DFT results

B2N3Sc [#63] by rev-vdW-DF2 => ΔE_f -0.97 eV atom⁻¹
CoTe2Zn [#164], ε_[11-20] = +1.5%, uniaxial by GGA-PBEsol => calculated bandgap 0.00 eV
BaSrZrNbO6 [P4mm], -2.4% biaxial strain in the (100) plane by GGA-PBE => average DOS within approximately ±0.2 eV of the Fermi level 0.211 states/eV per atom, E(ε) − E(0) 19.34 meV/atom, mean in-plane stress (negative in compression) -9.286 GPa
Sr2RuNbO6 [P4/mmm] by MACE-MPA-0 (machine-learned potential) => arithmetic mean of the Voigt and Reuss shear moduli 64.61 GPa, Young's modulus E in the Hill approximation 169.9 GPa, elastic stiffness constant C11 270.2 GPa, elastic stiffness constant C12 101.4 GPa, elastic stiffness constant C13 102.3 GPa, elastic stiffness constant C33 228.8 GPa
CGeSn2 [#8] by RPBE+SOC => average DOS within approximately ±0.2 eV of the Fermi level 0.087 states/eV per atom
AlGaInSb3 [#44], ε_[001] = +0.5%, uniaxial by PET-MAD-S 1.6 (machine-learned potential) => V/N 31.1 Å³/atom
ordered In0.5Ga0.5Se0.5Te0.5 [#187], ε_biax = +1% in the (0001) plane by PBE+D3(BJ) => a-axis length 4.085 Å, unit-cell parameter c 16.59 Å, D_calc 5.418 g/cm3, average nearest-neighbor distance 2.652 Å, shortest bond length from Se to its first coordination sphere 2.573 Å, maximum distance from Se to its first-shell neighbors 2.573 Å
Al4Co3Ni [#146] by PET-OMat-S (machine-learned potential) => arithmetic mean of the Voigt and Reuss shear moduli 68.54 GPa, Young's modulus E in the Hill approximation 179.3 GPa, elastic stiffness constant C11 241.3 GPa, elastic stiffness constant C12 112.7 GPa, elastic stiffness constant C13 110.9 GPa, elastic stiffness constant C33 249.8 GPa
FePtB [Ima2] by GGA-PBEsol => V/N 10.6 Å³/atom
cadmium telluride, ε_biax = +2% in the (111) plane by r²SCAN (remark: without LO-TO splitting) => highest optical phonon frequency at Γ 133 cm^-1 [measured: unstrained CdTe (F-43m): highest zone-centre phonon = 141 cm⁻¹ (Raman scattering)]
SrTaRu2Si2 [P4mm] by MACE-MPA-0 (machine-learned potential) => elastic stiffness constant C44 25.88 GPa, Poisson's ratio (Hill) 0.296, longitudinal wave velocity of the polycrystalline aggregate 3.979 km/s, v_t (polycrystal) 2.142 km/s, Debye temperature Θ_D from the average sound velocity 263.2 K
ordered W0.75Mo0.25O3 [#123], ε_biax = +1% in the (001) plane by GGA-PBEsol => E(ε) − E(0) 4.956 meV/atom, mean in-plane stress (negative in compression) 6.370 GPa
ordered PbZr0.5Ti0.5O3 [#25] by DFT-LDA => V/N 13.2 Å³/atom
CoGe2Pd [#31], ε_[100] = -1.5%, uniaxial by PW91 => average DOS within approximately ±0.2 eV of the Fermi level 0.423 states/eV per atom, E(ε) − E(0) 0.606 meV/atom, uniaxial tensile stress (negative in compression) -0.864 GPa
CoGa5Tb [#123] by GGA-PBE => V/N 17.4 Å³/atom
ordered Hf0.4Zr0.2Ti0.4N [#44], ε_biax = -0.8% in the (100) plane by r²SCAN => calculated bandgap 0.00 eV
cesium lead chloride [#38] by PBE+D3 => calculated bandgap 2.16 eV
ordered YSc1.5In0.5N3 [#12] by GGA-PBE => static dielectric constant ε_0 62.3
Ba2ReCrO6 [I4/mmm] by PBE+U => a-axis length 5.712 Å, unit-cell parameter c 8.098 Å
silver carbonate [#12] by r²SCAN => calculated min. direct gap 0.803 eV
Fe4Ni2PdPt [#25], ε_biax = -4.5% in the (100) plane by PET-OMat-S (machine-learned potential) => V/N 11.5 Å³/atom
GeSi2C3 [P3m1] by rev-vdW-DF2 => average DOS within approximately ±0.2 eV of the Fermi level 0.238 states/eV per atom
ordered HfTa0.5Nb0.5N2 [#156], P3m1 site ordering, fraction of unlike pairs = 10% by r²SCAN => average DOS within approximately ±0.4 eV of the Fermi level 0.286 states/eV per atom, energy per atom referenced to the P3m1-ordered phase with 20% unlike pairs 11.02 meV/atom
Al2PAs [R3m] by PBE+D4 => elastic stiffness constant C33 159.0 GPa, elastic stiffness constant C44 39.70 GPa, Poisson's ratio (Hill) 0.262, Vickers hardness predicted by an empirical model 6.817 GPa, longitudinal wave velocity of the polycrystalline aggregate 6.739 km/s, v_t (polycrystal) 3.826 km/s
M'-type yttrium tantalate, ε_biax = +3% in the (100) plane by GGA-PBEsol => calculated min. direct gap 4.268 eV [measured: unstrained YTaO4 (C2/c): optical gap = 5.0 eV (single crystal, absorption edge from Tauc plots of polarized transmittance)]
AgAuSb3 [#5] by MACE-MPA-0 (machine-learned potential) => arithmetic mean of the Voigt and Reuss shear moduli 12.06 GPa, Young's modulus E in the Hill approximation 33.90 GPa
AlMn2P2 [#65] by r²SCAN (remark: doubtful: it includes the strain energy of another functional's geometry) => ΔE_f 0.03 eV atom⁻¹
bismuth oxytelluride [#139] by r²SCAN => calculated bandgap 0.21 eV
Mg2Zn2Se3Te [P3m1], on the lattice of Mg2Cd2Se3Te by GGA-PBE => CBM effective mass 0.11 mₑ
In5Ga2Sb7 [R3m] by GGA-PBE => V/N 35.0 Å³/atom
zirconium germanate [#31] by GGA-PBE => D_calc 5.520 g/cm3, average nearest-neighbor distance 1.962 Å, a-axis length 3.122 Å, unit-cell parameter b 9.408 Å, unit-cell parameter c 4.668 Å, average distance from the Zr site to its 6 nearest neighbors 2.096 Å
In3N5Y2 [#166] by GGA-PBEsol => V/N 13.2 Å³/atom